First-principles data

crystal	space group	case	measured	functional	remark	calculated band gap [eV]
orthorhombic K2PdS2	#36	-	-	DD-RSH-CAM	-	3.14
chalcopyrite ZnGeAs2	-	uniaxial strain ∥ [100]: +0.8%	unstrained ZnGeAs2 (I-42d): band gap = 1.15 eV	vdW-DF	doubtful: the gap is so narrow that the bands may be crossed or inverted	0.14
C2H5F6N2Sb	P21/c	-	-	HSE06+D3	-	6.96
orthorhombic HfZr2CoNi2Al3	#38	(001) biaxial strain, ε = -2%	-	HSE	-	0.00